Hg2SnSiP4 (space group Aem2) by PBEsol -> volume 23.0 Å³/atom
SnNbS<sub>3</sub>Se (space group P3m1) by r2SCAN+rVV10 -> volume 21.9 Å³/atom
MnTi<sub>4</sub> (space group I4/m) by HSE06 -> volume 15.6 Å³/atom
SiS<sub>2</sub> (space group P6<sub>3</sub>22) by r2SCAN+rVV10 -> volume 27.8 Å³/atom [experimental value: SiS2 (I-42d): volume = 21.34 Å³/atom (diffraction)]